* MoCo2B4 [Immm]: PBEsol volume 8.0 Å³ per atom [experiment: volume 8.34 Å³/atom (diffraction)]
* SrPbHfTiO6 [Pmmm]: SevenNet-l3i5 (machine-learned potential) volume 13.3 Å³ per atom